Calculated properties

Task: estimate the LDA+U result for W substituting for V in MgV2O5 (Cmcm) (1 in 12) (remark: doubtful: the moment doesn't fit the electron count, so bands are partly filled on this k-mesh).
Answer: calculated max. energy gap near EF 1.861 eV and calculated E_LUMO − E_HOMO 0.000 eV

Q: What does HISS give for Mg substituting for Cu in Ba2CuO2F (R-3m) (1 in 7)?
A: The calculated max. energy gap near EF is 3.091 eV, the calculated E_LUMO − E_HOMO is 0.710 eV, the total magnetic moment per cell is 1 μB and the highest spin moment of any atom is 0.045 μB.

Q: What does r²SCAN give for Cu substituting for Nb in LiNbO2 (P63/mmc) (1 in 8)?
A: The calculated max. energy gap near EF is 0.391 eV and the calculated E_LUMO − E_HOMO is 0.000 eV.

Task: estimate the r²SCAN result for a neutral S vacancy defect in braggite (PdPt3S4) (32-atom cell).
Answer: calculated max. energy gap near EF 0.259 eV and calculated E_LUMO − E_HOMO 0.259 eV

Task: estimate the DD-RSH-CAM result for a Sc-on-vanadium substitution in triclinic Li3VOF5 (P1, #1) (1 in 4) (remark: doubtful).
Answer: calculated max. energy gap near EF 5.317 eV

Task: estimate the PBEsol+SOC result for a neutral Mg vacancy defect in tetragonal ordered Mg0.5Zn0.5O (I-42d, #122) (under +0.75% of biaxial strain in the (001) plane, 32-atom cell).
Answer: calculated max. energy gap near EF 1.681 eV and calculated E_LUMO − E_HOMO 0.000 eV
Experiment gives Mg0.5Zn0.5O (alloy) a band gap of 4.5 eV (film).

Q: What does HSE give for monoclinic In4Ga4P7As (Cm, #8)?
A: The calculated max. energy gap near EF is 1.390 eV and the calculated E_LUMO − E_HOMO is 1.390 eV.

Q: What does HSE give for a W-on-Cd substitution in orthorhombic Ag2CdSiS4 (Pmn21, #31) (1 in 4)?
A: The calculated max. energy gap near EF is 0.811 eV, the calculated E_LUMO − E_HOMO is 0.553 eV, the total magnetic moment per cell is 2 μB and the highest spin moment of any atom is 1.053 μB.
In experiments on undoped Ag2CdSiS4 (Pmn21), the band gap is 2.56 eV (powder, diffuse reflectance).

Task: estimate the HISS result for an In-on-Ti substitution (site 1 of 2) in trigonal HfTi2SiC4 (P3m1, #156) (1 in 8) (remark: doubtful).
Answer: calculated max. energy gap near EF 1.012 eV

Task: estimate the HSE result for a Cl-on-Te substitution (site 3 of 3) in trigonal GeBi4STe6 (P-3m1, #164) (1 in 18).
Answer: calculated max. energy gap near EF 0.743 eV and calculated E_LUMO − E_HOMO 0.000 eV

Task: estimate the HSE result for orthorhombic UPbO4 (Pbcm, #57).
Answer: calculated max. energy gap near EF 3.274 eV and calculated E_LUMO − E_HOMO 3.274 eV

Task: estimate the AM05 result for Te substituting for Sb in RaCa2Sb2 (P-3m1) (1 in 12).
Answer: calculated max. energy gap near EF 1.281 eV and calculated E_LUMO − E_HOMO 0.000 eV

Q: What does evGW0@r²SCAN give for monoclinic Na4FeO3 (Cc, #9)?
A: The calculated max. energy gap near EF is 1.376 eV and the calculated E_LUMO − E_HOMO is 1.376 eV.

Q: What does GGA-PBEsol give for a Zn-on-Cd substitution in tetragonal Cu2CdSnTe4 (I-42m, #121) (1 in 4)?
A: The calculated max. energy gap near EF is 0.226 eV and the calculated E_LUMO − E_HOMO is 0.000 eV.

Q: What does GW (G0W0 from r²SCAN) give for an O-on-N substitution (site 2 of 4) in monoclinic SnSi2N4 (Cc, #9) (1 in 16) (remark: doubtful)?
A: The calculated max. energy gap near EF is 1.189 eV.

Q: What does HSE give for monoclinic Cs2PaF7 (C2/c, #15)?
A: The calculated max. energy gap near EF is 6.352 eV and the calculated E_LUMO − E_HOMO is 6.352 eV.

Task: estimate the HSE result for a Ru-on-Ge substitution in rhombohedral GeAs2Te4 (R-3m, #166) (1 in 4).
Answer: calculated max. energy gap near EF 0.417 eV and calculated E_LUMO − E_HOMO 0.417 eV

Task: estimate the r²SCAN0 result for a H-on-O substitution (site 1 of 4) in orthorhombic CaGe2O5 (1 in 20).
Answer: calculated max. energy gap near EF 3.189 eV, calculated E_LUMO − E_HOMO 2.481 eV, total magnetic moment per cell 1 μB and highest spin moment of any atom 0.300 μB

Q: What does HISS give for a freestanding sheet of strontium hydride iodide?
A: The calculated max. energy gap near EF is 5.420 eV and the calculated E_LUMO − E_HOMO is 5.420 eV.

Task: estimate the GW (G0W0 from r²SCAN) result for monoclinic Cd3O2S (Cc, #9) (remark: doubtful: the k-mesh, or the interpolation on it, may be too coarse).
Answer: calculated max. energy gap near EF 0.314 eV and calculated E_LUMO − E_HOMO 0.314 eV

Task: estimate the HSE06+D3(BJ) result for Br substituting for S (next to 2 Ti and 1 Zr) in ZrTiS4 (C2/m) (1 in 24).
Answer: calculated max. energy gap near EF 0.663 eV, calculated E_LUMO − E_HOMO 0.266 eV, total magnetic moment per cell 1 μB and highest spin moment of any atom 0.531 μB

Task: estimate the HSE result for a vanadium-on-Ge substitution in alpha-germanium monosulfide (1 in 16) (remark: doubtful).
Answer: calculated max. energy gap near EF 1.701 eV
In experiments on undoped GeS (Pnma), the band gap is 1.6 eV.

Task: estimate the DFT-LDA result for a neutral N-on-Li antisite (next to 4 Li, 4 N and 2 V) in tetragonal lithium nitridovanadate (P42/nmc, #137) (48-atom cell).
Answer: calculated max. energy gap near EF 1.331 eV and calculated E_LUMO − E_HOMO 0.462 eV

Q: What does HSE give for a S-on-O substitution (site 2 of 3) in double perovskite Sr2ScNbO6 (P21/c, #14) (1 in 24) (remark: doubtful: the cell isn't fully relaxed)?
A: The calculated max. energy gap near EF is 3.913 eV and the calculated E_LUMO − E_HOMO is 3.913 eV.

Q: What does HSE give for a Mn-on-Mg substitution (6-fold site) in orthorhombic magnesium orthosilicate (Cmc21, #36) (1 in 12)?
A: The calculated max. energy gap near EF is 4.889 eV, the calculated E_LUMO − E_HOMO is 4.889 eV, the total magnetic moment per cell is 5 μB and the highest spin moment of any atom is 4.266 μB.
When undoped Mg2SiO4 (forsterite, Pnma) is measured, the band gap is 8.8 eV.

Q: What does GGA-PBEsol give for a Cd-on-Zn substitution in monoclinic RbZnInAs2 (C2/m, #12) (1 in 6)?
A: The calculated max. energy gap near EF is 0.336 eV and the calculated E_LUMO − E_HOMO is 0.336 eV.

Task: estimate the HSE result for a neutral Ca-on-As antisite in hexagonal Ca3AsP2 (P-62m, #189) (36-atom cell).
Answer: calculated max. energy gap near EF 0.475 eV and calculated E_LUMO − E_HOMO 0.000 eV

Q: What does WC give for a Fe-on-Cr substitution (site 2 of 2) in rhombohedral MnCr2SnO6 (R3, #146) (1 in 8)?
A: The calculated max. energy gap near EF is 0.465 eV and the calculated E_LUMO − E_HOMO is 0.244 eV.

Task: estimate the vdW-DF-cx result for In2TeSe (Cm).
Answer: calculated max. energy gap near EF 0.536 eV and calculated E_LUMO − E_HOMO 0.536 eV

Q: What does N12-SX give for a neutral Se vacancy defect (site 4 of 6) in triclinic BaB2SiSe6 (P1, #1) (30-atom cell)?
A: The calculated max. energy gap near EF is 2.894 eV and the calculated E_LUMO − E_HOMO is 2.894 eV.

Q: What does GGA-PBEsol give for wurtzite cadmium selenide (P63mc, #186)?
A: The calculated max. energy gap near EF is 0.531 eV and the calculated E_LUMO − E_HOMO is 0.531 eV.
Experimentally, it has a band gap of 1.75 eV (n-type).

Q: What does DD-PBE0 give for a neutral Al vacancy in NaAlSe2 (C2/m) (32-atom cell)?
A: The calculated max. energy gap near EF is 1.885 eV, the calculated E_LUMO − E_HOMO is 1.713 eV, the total magnetic moment per cell is 1 μB and the highest spin moment of any atom is 0.237 μB.